Calculated properties

ZnNiLa$_{2}$ (No. 38)
functional: PBEsol
length of lattice vector a: 4.459 angstrom
lattice parameter b: 3.896 angstrom
c-axis lattice parameter: 11.09 angstrom
volumetric mass density: 6.930 g/cm3
average nearest-neighbor distance: 2.754 angstrom
shortest Ni–neighbor distance in the first coordination shell: 2.578 angstrom

fluorite-type CoSi$_{2}$, -2% uniaxial strain along [111]
functional: LDA
cell volume per atom: 12.1 Å³/atom
measured: unstrained CoSi2 (Fm-3m): volume 12.87 Å³/atom (diffraction)

CuAuSn8 (C222)
functional: PBEsol
lowest optical phonon frequency at Γ (imaginary shown as negative): 33.39 1/cm

AlNbZrC (No. 187)
functional: LDA
theoretical electronic band gap: 0.00 eV

MgScCu2Ag2 (Imm2)
functional: PET-OMat-S (machine-learned potential)
K$_{0}$: 86 GPa

InNaRb$_{2}$Cl$_{6}$ (No. 225)
functional: TASK
optical absorption threshold at 10 per micron: 5.890 eV
spectral reflectance at 589 nm: 4.944 %
589 nm refractive index: 1.572
optical extinction coefficient at a wavelength of 589 nm: 0.000
193 nm refractive index: 1.574
optical extinction coefficient at a wavelength of 193 nm: 0.123

ScLiK$_{2}$I$_{2}$Br$_{4}$ (No. 87), -1.5% biaxial strain in the (110) plane
functional: r2SCAN
lowest optical phonon frequency at Γ (imaginary shown as negative): 14.21 1/cm
average high-frequency dielectric constant: 3.508
polarization-averaged long-wavelength refractive index: 1.873

SSeTe₄Zn₆ (I222), -2.4% biaxial strain in the (010) plane
functional: RS-DDH
theoretical minimum direct band gap: 1.004 eV

AgCuCl$_{2}$ (No. 115)
functional: M05-2X
theoretical minimum direct band gap: 5.126 eV

AlGaMgSe$_{2}$Te$_{2}$ (No. 5)
functional: r2SCAN
cell volume per atom: 29.1 Å³/atom

Sn$_{2}$Ge$_{2}$SSe$_{3}$ (No. 6)
functional: r2SCAN+rVV10
harmonic mean of the directional hole effective masses: 0.432 m_e

Nb$_{2}$O$_{2}$IBr$_{3}$ (No. 1)
functional: r2SCAN+D3(BJ)
remark: doubtful
conduction-band effective mass: 0.91 m_e